Calculated properties

IrCuAl3 (#107) was studied in MACE-MPA-0 (machine-learned potential), where its volume equals 14 Å³/atom.

Al2CO (#115) ((001)-plane biaxial strain: +3%) was studied in DFT (r2SCAN), where its volume equals 11 Å³/atom.

Li2ZnSnSeTe3 (Cm) was studied in HISS, where its volume equals 29 Å³/atom.

CaPbTe2 (#65) was studied in PET-OMat-S (machine-learned potential), where its volume equals 34 Å³/atom.

Within DFT-LDA, KAuTe (#194) is found to have a volume of 29 Å³/atom. When KAuTe (P63/mmc) is measured, the volume is 30.36 Å³/atom (diffraction).

In2GaAlAs4 (#156) was studied in DFT (r2SCAN), where its volume equals 26 Å³/atom.

Within Tersoff (force field), Ge (#63) is found to have a volume of 25 Å³/atom. In experiments on Ge (Fd-3m), the volume is 22.63 Å³/atom (diffraction).

Within HISS, Cu2MnSiS3Te (#8) (remark: not the ground state) is found to have a volume of 21 Å³/atom.

Within hybrid DFT (HSE06), RbOsF6 (#148) is found to have a volume of 17 Å³/atom.

Within DFT (r2SCAN), Cs2La2ZnCdSe6 (#38) is found to have a volume of 34 Å³/atom.

MgZn4Se4Te (#8) was studied in DFT-LDA, where its volume equals 24 Å³/atom.

Within r²SCAN+D3(BJ), W2S (#129) is found to have a volume of 16 Å³/atom.

Within PET-OMAD-S (machine-learned potential), MgCd4Se5 (#119) is found to have a volume of 28 Å³/atom.

Within SCAN+rVV10, RbKAgNbO4 (#82) is found to have a volume of 20 Å³/atom.

Within DFT (PBEsol), Zr2AuP (#38) is found to have a volume of 18 Å³/atom.

Within DFT (PBEsol), Cu2ZnPbSe4 (#82) (6 GPa) is found to have a volume of 22 Å³/atom.

MnAl5 (#38) was studied in TM, where its volume equals 14 Å³/atom.

3R-MoS2 (2 GPa) was studied in DFT-LDA, where its volume equals 16 Å³/atom. When MoS2 (R3m) at ambient pressure is measured, the volume is 17.61 Å³/atom (diffraction).

Within PET-OMAD-S (machine-learned potential), CdIn5 (#123) is found to have a volume of 25 Å³/atom.

Within DFT (PBEsol), Sn2Zn4SeTe5 (#156) is found to have a volume of 24 Å³/atom.

Within DFT (r2SCAN), Mn3Ge (#139) (remark: not the ground state; doubtful: it relaxed to a cell whose proportions differ from the given one's by over 8%) is found to have a volume of 14 Å³/atom.

Within r²SCAN+rVV10, V6Mo3TiCr2 (#71) is found to have a volume of 14 Å³/atom.

Within LC-ωPBE, Rb2VF4 (#139) ((001)-plane biaxial strain: -0.5%) is found to have a volume of 17 Å³/atom.

L12 Pt3Al ((001)-plane biaxial strain: -2.4%) was studied in hybrid DFT (HSE06), where its volume equals 14 Å³/atom.